{"compound": "CsCl-type PdMg", "experiment": "volume 15.78 Å³/atom (diffraction)", "method": "MACE-MPA-0 (machine-learned potential)", "average volume per atom [Å³ per atom]": 16.1}
{"compound": "AlTlF4", "space_group": "I4/mcm, #140", "system": "O_{F} (1-fold site), 1 in 16", "method": "PBE", "maximum local spin moment [μ_B]": 0.396}
{"compound": "Cu2As", "space_group": "P4/nmm", "system": "(100) surface, 9.6 Å film", "method": "PBE", "surface energy [J/m^2]": 0.74}
{"compound": "beta-Ge3N4", "space_group": "P63/m, #176", "method": "HSEsol", "calculated largest spacing between adjacent energy levels near the Fermi level [eV]": 3.284, "calculated highest occupied to lowest unoccupied eigenvalue gap [eV]": 3.284}
{"compound": "CdZnMgO3", "space_group": "Cm, #8", "method": "PBEsol", "speed of sound (shear waves, polycrystal) [km s⁻¹]": 2.419, "θD^el [K]": 344.7}
{"compound": "NiSi2", "space_group": "Fm-3m", "system": "neutral Si vacancy, 24-atom cell, Si-rich", "method": "PBE", "defect formation energy [eV]": 0.85}
{"compound": "ZrAl", "space_group": "P-6m2, #187", "experiment": "ZrAl (Cmcm): formation enthalpy -106 kJ/mol (Knudsen effusion)", "method": "vdW-DF", "remark": "doubtful: it includes the strain energy of another functional's geometry", "formation energy [eV/atom]": -0.23}
{"compound": "GeSi2N4", "space_group": "Pm, #6", "system": "Ge_{Si}[0] (site 3 of 4), 28-atom cell", "method": "HSE06@PBE", "calculated largest spacing between adjacent energy levels near the Fermi level [eV]": 5.165, "calculated highest occupied to lowest unoccupied eigenvalue gap [eV]": 5.165}
{"compound": "Ru2WZr3Si3", "space_group": "Amm2, #38", "system": "(0 1 0)-oriented surface, 17.7 Å film", "method": "r2SCAN", "DOS within ~0.2 eV of EF [states/eV per atom]": 0.475}
{"compound": "AlGa2As2Sb", "space_group": "Pmn21, #31", "system": "(1 0 0)-oriented surface, 4.1 Å film", "method": "HSE06@PBE", "ionization potential [eV]": 5.56}
{"compound": "Sn3ZrLa2K2O12", "space_group": "I4mm, #107", "method": "SevenNet-0 (machine-learned potential)", "remark": "doubtful: the cell and its end members may not have kept one structure", "mixing energy relative to KLaSn2O6 and KLaZr2O6 in the P4/mmm structure [meV per atom]": -14.81}
{"compound": "layered hexagonal AlN", "space_group": "P63/mmc, #194", "system": "(10-10)-oriented surface, 11.5 Å film", "method": "MACE-MPA-0 (machine-learned potential)", "surface energy [J/m^2]": 1.71}
{"compound": "HfSiSe", "space_group": "P4/nmm, #129", "method": "HSEsol", "calculated bandgap energy [eV]": 0.00}
{"compound": "TaTiLaO6", "space_group": "P312, #149", "system": "(11-20)-oriented surface, 10.5 Å film", "method": "PBE", "average nearest-neighbor distance [Å]": 1.967, "separation of the film's two opposite outermost atomic planes [Å]": 9.649, "minimum nearest-neighbour distance [Å]": 1.756}
{"compound": "NbTiSi4", "space_group": "Amm2, #38", "system": "Ge_{Si} (site 4 of 4), 12.5% Ge", "method": "PBEsol", "DOS within ~0.4 eV of EF [states/eV per atom]": 0.412}
{"compound": "Zr2CN", "space_group": "P4/mmm", "system": "(110) surface, 4.6 Å film", "method": "PBEsol", "average nearest-neighbor distance [Å]": 2.203, "separation of the film's two opposite outermost atomic planes [Å]": 2.295, "minimum nearest-neighbour distance [Å]": 2.176}
{"compound": "WRuO5", "space_group": "Amm2, #38", "system": "N_{O} (next to 2 W), under +0.75% of biaxial strain in the (100) plane (on the ordered crystal's own axes), 5% N", "method": "PBEsol", "cell parameter a [Å]": 3.733, "unit-cell edge length b [Å]": 3.933, "lattice constant c [Å]": 12.37, "average distance from the dopant site to its 2 nearest neighbors [Å]": 1.826, "change in cell volume per atom [%]": 0.225}
{"compound": "antifluorite Rh2As", "system": "Sn_{As}, 1 in 8", "method": "r2SCAN+rVV10", "remark": "doubtful: it includes the strain energy of another functional's geometry", "ΔE_sub [eV]": 1.03}
{"compound": "SnF2", "space_group": "Fm-3m, #225", "system": "(1 1 1)-oriented surface, 16.7 Å film", "method": "PBEsol", "surface energy [J/m^2]": 0.12}
{"compound": "PtZrGe2", "space_group": "Pmn21, #31", "system": "(1 0 0)-oriented surface, 8.2 Å film", "method": "PBE", "surface energy [J/m^2]": 1.14}
{"compound": "GaInNSb", "space_group": "R3m, #160", "system": "Ga_{In}[0], 28-atom cell", "method": "PBE+D3", "DOS within ~0.4 eV of EF [states/eV per atom]": 0.245}
{"compound": "Ni3PtSi4", "space_group": "Pmc21, #26", "system": "Sn_{Si} (site 2 of 4), 6.25% Sn", "method": "PBEsol", "DOS within ~0.4 eV of EF [states/eV per atom]": 0.284}
{"compound": "Pt2Al3", "space_group": "P-3m1", "system": "Ge substituting for Al (11-fold site), 1 in 18", "method": "PBEsol", "ΔE_sub [eV]": 1.18}
{"compound": "Ga2In2SSe3", "space_group": "P3m1, #156", "method": "PBE+D3(BJ)", "C13 [GPa]": 12.48, "C33 [GPa]": 35.19, "C44 [GPa]": 10.41}